Computed values

## monoclinic zinc silicon diphosphide (space group Cm, No. 8)
DD-r²SCANH results
calculated VBM–CBM gap: 1.10 eV
expt.: ZnSiP2 (chalcopyrite, I-42d): band gap 2.1 eV (earlier experiments on single crystals)

## cubic TaZrMn4 (space group F-43m, No. 216)
AM05 results
calculated VBM–CBM gap: 0.00 eV

## hexagonal FeGe (space group P6/mmm)
hybrid DFT (HSE06) results
calculated VBM–CBM gap: 0.00 eV
expt.: band gap 0 eV (hexagonal kagome (CoSn type), metallic, no gap)

## tetragonal RbNaMg2As2 (space group P4mm, No. 99)
TPSS results
calculated VBM–CBM gap: 0.96 eV